Calculated properties

* diphosphorus pentasulfide in Fdd2: r2SCAN meta-GGA mean electron mass 0.63 electron masses
* wurtzite zinc(II) sulfide in P63mc, uniaxial strain ∥ [1-100]: -1.5%: DFT-LDA mean electron mass 0.18 electron masses [observed: unstrained ZnS (P63mc): electron mass = 0.28 m_e (experimental value quoted from Madelung's 1992 compilation)]
* ZnCd2WN4 in Pc: GLLB-SC mean electron mass 0.69 electron masses
* indium(III) fluoride in Pnma: GGA-PBEsol mean electron mass 0.36 electron masses
* Mg2O6SnTi in P4mm: GGA-PBEsol mean electron mass 0.57 electron masses
* sodium tantalum oxide in R3c: GGA-PBE mean electron mass 0.56 electron masses
* spinel MgO4Rh2: GGA-PBEsol mean electron mass 0.57 electron masses
* Ge2HfO8Zr in Pmm2: GGA-PBEsol mean electron mass 0.27 electron masses